{"compound": "ordered Mg0.5Zn0.5O(11-20)", "space_group": "P3m1", "system": "6.5 Å film", "method": "DFT-LDA", "calculated minimum direct band gap [eV]": 2.130, "measured": "Mg0.5Zn0.5O (alloy, P63mc): band gap = 4.5 eV (film)"}
{"compound": "Nb2BP(11-20)", "space_group": "P63/mmc", "system": "5.0 Å film", "method": "DFT (PBE)", "average nearest-neighbor distance [angstrom]": 2.281, "distance between the top and bottom atomic planes of the slab [angstrom]": 3.526, "minimum interatomic distance [angstrom]": 2.169}
{"compound": "In2GaAlN4", "space_group": "I-4", "system": "substitutional Cd on the In site (CdIn) (site 1 of 2), 1 in 8", "method": "DFT (PBE)", "largest atomic spin magnetic moment [μ_B]": 0.146}
{"compound": "Fe2Co4InAl", "space_group": "R-3m", "method": "PET-OMat-S (machine-learned potential)", "heat of formation [eV atom⁻¹]": -0.13}
{"compound": "ZrO2", "space_group": "Pca21", "system": "(100) surface, 7.9 Å film", "method": "RPBE", "remark": "doubtful: it includes the strain energy of another functional's geometry", "surface energy γ [J m-2]": 0.77, "measured": "ZrO2 (monoclinic, P21/c): mean surface energy = 3.4 J/m² (surface enthalpy, anhydrous surface, averaged over facets, calorimetry on nanoparticles)"}
{"compound": "monoclinic NaOH", "space_group": "P21/m", "method": "DFT (PBEsol)", "minimum interatomic distance [angstrom]": 0.984}
{"compound": "WMoGe2Si2", "space_group": "Cmmm", "system": "neutral Ge vacancy (VGe), 36-atom cell, from the pure elements", "method": "DFT (PBE)", "formation enthalpy [eV]": 1.47}
{"compound": "CdS", "space_group": "P63/mmc", "method": "PET-OMAD-S (machine-learned potential)", "heat of formation [eV atom⁻¹]": -0.50, "measured": "CdS (P63mc): formation enthalpy = -161.9 kJ/mol (single crystal, 298 K)"}
{"compound": "LiInS2", "space_group": "R3m", "system": "(11-20) surface, 5.6 Å film", "method": "HSE06@PBE", "calculated minimum direct band gap [eV]": 3.292, "measured": "bulk LiInS2 (Pna21): band gap = 3.56 eV (295 K, optical transmittance)"}
{"compound": "SnSiGe4C6", "space_group": "Cm", "method": "PET-OMAD-S (machine-learned potential)", "V/N [Å^3/atom]": 12.3}
{"compound": "Hf2CN(11-20)", "space_group": "R-3m", "system": "4.8 Å film", "method": "DFT (PBEsol)", "surface energy γ [J m-2]": 3.65}
{"compound": "RuAsP(100)", "space_group": "Pmn21", "system": "5.8 Å film", "method": "DFT-LDA", "remark": "doubtful: it includes the strain energy of another functional's geometry", "surface energy γ [J m-2]": 1.97}